With rev-vdW-DF2, we obtain for TiSi2O6 in C2 a computed E_gap of 4.31 eV.
Experiment gives unstrained SiO2 (P1) a volume of 14.74 Å³/atom (diffraction). Calculations on SiO2 in P1 (biaxially strained by -2.4% in the (001) plane) with DFT-PBEsol yield a volume of 16.8 Å³ per atom.
Calculations on LiSc in Pm-3m with DFT-PBEsol yield a DOS within ~0.2 eV of E_F of 1.447 states/eV per atom, an average electron speed at the Fermi level of 2.435 10⁵ m/s, a polycrystalline shear modulus in the Voigt-Reuss-Hill approximation of 20.50 GPa, a Young's modulus E in the Hill approximation of 52.12 GPa, an elastic stiffness c11 of 52.79 GPa and an elastic stiffness c12 of 30.51 GPa.
Calculations on YSc2N3 in C2/m with DFT-PBE yield a formation energy from the elements of -1.81 eV per atom.
Calculations on PbSnSSe in Pm (-3% biaxial strain in the (001) plane, other dimensions held) with GLLB-SC yield a harmonic average of the effective mass of holes over crystal directions of 0.483 m_e.
With SevenNet-0 (machine-learned potential), we obtain for BaCu2PAs in I4mm (remark: doubtful: it relaxed to a cell whose proportions differ from the given one's by over 8%) a volume of 19.6 Å³ per atom.
Calculations on Pb2ZrTiO6 in Pmm2 with MACE-MPA-0 (machine-learned potential) (remark: doubtful: it relaxed to a cell whose proportions differ from the given one's by over 8%) yield a softest optical mode frequency at q = 0 (negative if unstable) of 37.46 cm-1.
Calculations on GeSiO4 in Cm (biaxially strained by -3% in the (100) plane) with DFT-PBEsol yield a CBM effective mass of 0.66 m_e.